compound	space group	theory	result	measured
Pa(HPO3)2	P-3m1	r2SCAN+rVV10	magnitude of m_s(Pa) with SOC 0.75 Bohr magnetons; total m_s (with SOC) 0.94 μB per formula unit	-
monoclinic ZnAu₈Mn₂	C2/m, monoclinic	r2SCAN	electric field gradient V_zz at Mn -0.59 ×10²¹ V/m²; EFG asymmetry parameter η at the Mn site 0.80; Mn quadrupolar coupling constant C_Q (absolute value) 4.72 MHz; Mn NQR frequency ν_NQR (highest line) 1.29 MHz; electric field gradient V_zz at Zn 1.14 ×10²¹ V/m²; EFG asymmetry parameter η at the Zn site 0.23	-
rhombohedral ordered Mg₁.₅Zn₃.₅Ga	R3̄m, rhombohedral	r2SCAN	absorption cross section per unit volume of a small sphere in water from 400 to 700 nm 6.3 μm²/μm³; absorption cross section per unit volume of a small sphere in water from 700 to 1350 nm 1.7 μm²/μm³	-
C2H9Cl2NNiO4	P21	r2SCAN+U+rVV10	mean atomic volume 9.5 Å^3/atom	volume 9.82 Å³/atom (293 K, diffraction)